First-principles data

crystal	space group	system	method	remark	result	experiment
R8 Si	-	neutral H_{i} center, cell size N_atoms = 32	HSE03	doubtful	total magnetization of the cell 0.487 Bohr magnetons; maximum local spin moment 0.023 Bohr magnetons	-
orthorhombic WCoP	Pnma, #62	(010) face, film thickness 5.6 Å	GGA-PBEsol	doubtful: it includes the strain energy of another functional's geometry	surface energy per unit area 2.80 J/m^2	-
Cd3F2Br2Cl2	Fmmm	-	PBEsol+D3(BJ)	-	maximum zone-centre vibrational frequency of the computational cell 541.1 cm-1	-
Li2ScInO4	I-4m2	(100) surface, 8.5 Å film	HSE06	-	conduction band minimum below the vacuum level 2.12 eV	-
rhombohedral GaAsP2Se6	R3, #146	-	PBE+rVV10L	doubtful: it includes the strain energy of another functional's geometry	formation enthalpy -0.08 eV/atom	-
galena (PbS)	-	(001) face, film thickness 8.9 Å	GGA-PBEsol	-	conduction band minimum below the vacuum level 3.57 eV	PbS (Fm-3m): electron affinity = 4.6 eV (300 K)
hexagonal Ga3Ti2Hf3	P63/mcm, #193	neutral Hf_{Ti} center, 32-atom cell, chemical potentials of the pure elements	SevenNet-0 (machine-learned potential)	-	ΔEf 0.31 eV	-
orthorhombic Ta2AsP	Imm2, #44	(010) face, film thickness 6.8 Å	GGA-PBE	-	avg. NN distance rNN 2.527 Å; separation of the film's two opposite outermost atomic planes 5.673 Å; minimum atomic pair distance r_min 2.486 Å	-
Cd6SSe2Te3	Cm	-	PBE+D3(BJ)	-	V/N 31.4 Å³/atom	-
A-La2O3	-	(0001) face, film thickness 18.1 Å	GGA-PBEsol	-	valence band maximum below the vacuum level 5.52 eV	-
trigonal ZrNb2C3	P-3m1, #164	O_{C} center (next to 3 Nb and 3 Zr), 16.7% O-doped	GGA-PBE	-	cell length a 3.217 Å; c 7.943 Å; mean dopant–neighbour distance over the 6 closest atoms 2.399 Å; change in average atomic volume 0.395 %	-
LiHg	R-3m	neutral Li vacancy, 32-atom cell, Li-rich	MACE-MPA-0 (machine-learned potential)	doubtful: it relaxed to a cell whose proportions differ from the given one's by over 8%	ΔEf 0.81 eV	-
tetragonal PbSnSi2Ge4	I-4, #82	-	optB88-vdW	doubtful: it includes the strain energy of another functional's geometry	formation enthalpy 0.12 eV/atom	-
hexagonal Pt3Fe3Sb2As	P-6, #174	-	GGA-PBE	-	density of states within about 0.4 eV of the Fermi energy 1.014 states/eV per atom; spin polarization around the Fermi energy -55.98 %; maximum local spin moment 2.660 Bohr magnetons	-
orthorhombic GaAl3N2As2	Fmm2, #42	-	revPBE+D3(BJ)	-	V/N 15.5 Å³/atom	-
dhcp Al	-	neutral Al_{i} center, 36-atom cell, chemical potentials of the pure elements	r²SCAN	doubtful	ΔEf 3.79 eV	-
cubic GaAs	-	(110) face, film thickness 22.4 Å	HSE06@PBE	-	valence band maximum below the vacuum level 5.24 eV	ionisation energy = 5.4 eV (single crystal, (110) face, cleaved surface, photoelectric yield spectra)
CuPt-ordered Ga2PAs	-	(11-20) face, film thickness 3.9 Å	GLLB-SC	-	calculated minimum direct band gap 2.945 eV	GaP0.5As0.5 (alloy, F-43m): smallest direct gap = 2.04 eV (polycrystal, 1e+17 carriers per cm³, 300 K, electroreflectance)
CoNbO4	C2/m	(110) surface, 10.8 Å film	GGA-PBEsol	-	avg. NN distance rNN 1.844 Å; separation of the film's two opposite outermost atomic planes 9.824 Å; minimum atomic pair distance r_min 1.790 Å	-
hexagonal MgCaSi	P-6m2, #187	-	GGA-PBEsol	-	V/N 22.8 Å³/atom	MgCaSi (Pnma): volume = 22.93 Å³/atom (296 K, diffraction)
orthorhombic CaLiN	Pnma, #62	(010) face, film thickness 7.3 Å	HSE06@PBE	-	conduction band minimum below the vacuum level 2.12 eV	-
rhombohedral ZnHgSSe	R3m, #160	(11-20) face, film thickness 8.3 Å	HSE06	-	valence band maximum below the vacuum level 6.35 eV	-
In4P3As	R3m	under +1% of biaxial strain in the (0001) plane ({111} on the underlying cubic axes)	GGA-PBEsol	-	calculated electronic gap between occupied and empty levels 0.200 eV	-
rhombohedral AlGaPSb	R3m, #160	(11-20) face, film thickness 8.2 Å	GGA-PBE	-	calculated minimum direct band gap 1.274 eV	-
Ag	Fm-3m	-	GGA-PBE	-	cell length a 4.147 Å; density 10.05 g/cm³; avg. NN distance rNN 2.932 Å; minimum atomic pair distance r_min 2.932 Å	a = 4.09 Å (fcc, 300 K, derived from recommended density), density = 10.5 g/cm³ (pure)
Al2ZnO4 spinel	Fd-3m, #227	-	HSE06	-	calculated largest eigenvalue gap in the neighborhood of the Fermi level 5.680 eV; calculated electronic gap between occupied and empty levels 5.680 eV	-
tetragonal Al3As2Bi	I-4m2, #119	(100) face, film thickness 10.4 Å	LAK	-	conduction band minimum below the vacuum level 4.21 eV	-
Sc2Ge2S5	P-3m1	sheet, 1 layer	LDA	-	energy of cleavage 0.22 J/m^2	-
orthorhombic GeSi3O8	Cmmm, #65	Sb_{Si} center (site 1 of 2), substituted fraction x = 1/6	GGA-PBE	doubtful	total magnetization of the cell 0.239 Bohr magnetons; maximum local spin moment 0.040 Bohr magnetons	-
monoclinic TiHfSe4	Pc, #7	-	MACE-MPA-0 (machine-learned potential)	without LO-TO splitting	maximum zone-center phonon frequency (no LO-TO splitting) 193 cm-1	-
baddeleyite (ZrO2)	-	-	LDA	-	calculated bandgap energy 3.53 eV	band gap = 5.3 eV
trigonal Zn2Mg2S3Se	P3m1, #156	-	SevenNet-l3i5 (machine-learned potential)	-	formation enthalpy -1.08 eV/atom	-